DFT results

At the PET-OMAD-S (machine-learned potential) level, LiZnH2 (P4/mmm) shows an elastic stiffness coefficient c<sub>44</sub> of 31.25 GPa, a ν (Hill average) of 0.291, a longitudinal wave velocity of the polycrystalline aggregate of 4.859 km s⁻¹, a polycrystalline transverse sound velocity of 2.636 km s⁻¹ and a Debye temperature Θ<sub>D</sub> from the average sound velocity of 421.6 K. According to SevenNet-l3i5 (machine-learned potential), K3Ta2NbO9 (P-3m1) has an elastic stiffness coefficient c<sub>44</sub> of 136.3 GPa. At the SevenNet-l3i5+D3(BJ) (machine-learned potential) level, GaBaBO<sub>3</sub>H<sub>2</sub> (P6<sub>3</sub>/m, no. 176) shows an elastic stiffness coefficient c<sub>44</sub> of 30.21 GPa, a ν (Hill average) of 0.352, a longitudinal wave velocity of the polycrystalline aggregate of 4.799 km s⁻¹, a polycrystalline transverse sound velocity of 2.293 km s⁻¹ and a Debye temperature Θ<sub>D</sub> from the average sound velocity of 332.9 K. According to SevenNet-l3i5 (machine-learned potential), PbAl2B2O7 (R32) has an elastic stiffness coefficient c<sub>44</sub> of 14.04 GPa, a ν (Hill average) of 0.360, a longitudinal wave velocity of the polycrystalline aggregate of 5.968 km s⁻¹, a polycrystalline transverse sound velocity of 2.791 km s⁻¹ and a Debye temperature Θ<sub>D</sub> from the average sound velocity of 383.6 K. According to GFN1-xTB (tight binding), SiSn (P-3m1, no. 164) has an elastic stiffness coefficient c<sub>44</sub> of 10.60 GPa. According to PET-OMAD-S (machine-learned potential), GaSc<sub>4</sub>N<sub>5</sub> (I4/mmm, no. 139) has an elastic stiffness coefficient c<sub>44</sub> of 162.5 GPa, a ν (Hill average) of 0.186, a longitudinal wave velocity of the polycrystalline aggregate of 9.046 km s⁻¹, a polycrystalline transverse sound velocity of 5.616 km s⁻¹ and a Debye temperature Θ<sub>D</sub> from the average sound velocity of 832.5 K. According to rSCAN, TiN (using the HfN cell parameters) has an elastic stiffness coefficient c<sub>44</sub> of 141.9 GPa, a ν (Hill average) of 0.143, a longitudinal wave velocity of the polycrystalline aggregate of 7.568 km s⁻¹, a polycrystalline transverse sound velocity of 4.883 km s⁻¹ and a Debye temperature Θ<sub>D</sub> from the average sound velocity of 708.0 K. When unstrained TiN (Fm-3m) is measured, the Poisson's ratio is 0.22, the longitudinal speed of sound is 9.4 km/s (Brillouin scattering) and the transverse speed of sound is 5.72 km/s (Brillouin scattering). When unstrained TiN (cubic, Fm-3m) is measured, the C44 is 163 GPa. When unstrained TiN (rock-salt (B1), Fm-3m) is measured, the Debye temperature is 636 K. According to PET-MAD-S 1.6+D3(BJ) (machine-learned potential), WSSe (P-3m1, no. 164) has an elastic stiffness coefficient c<sub>44</sub> of 8.08 GPa and a ν (Hill average) of 0.250. At the Stillinger-Weber (force field) level, Zn<sub>5</sub>S<sub>2</sub>Se<sub>2</sub>Te (R3m, no. 160) shows an elastic stiffness coefficient c<sub>44</sub> of 29.13 GPa. According to Stillinger-Weber (force field), ZnHgSeTe (P3m1, no. 156) has an elastic stiffness coefficient c<sub>44</sub> of 20.18 GPa, a ν (Hill average) of 0.328, a longitudinal wave velocity of the polycrystalline aggregate of 3.414 km s⁻¹, a polycrystalline transverse sound velocity of 1.726 km s⁻¹ and a Debye temperature Θ<sub>D</sub> from the average sound velocity of 189.3 K. According to PBEsol+D3(BJ), Na (Im-3m) has an elastic stiffness coefficient c<sub>44</sub> of 7.64 GPa and a ν (Hill average) of 0.342. As measured, Na (Im-3m) has a C44 of 4.2 GPa (cubic, single crystal, 298 K, adiabatic) and a Poisson's ratio of 0.315. According to MACE-MPA-0 (machine-learned potential), Nb<sub>5</sub>Ta<sub>5</sub>Si<sub>6</sub> (I-4, no. 82) has an elastic stiffness coefficient c<sub>44</sub> of 134.9 GPa, a ν (Hill average) of 0.280, a longitudinal wave velocity of the polycrystalline aggregate of 6.614 km s⁻¹, a polycrystalline transverse sound velocity of 3.659 km s⁻¹ and a Debye temperature Θ<sub>D</sub> from the average sound velocity of 481.8 K.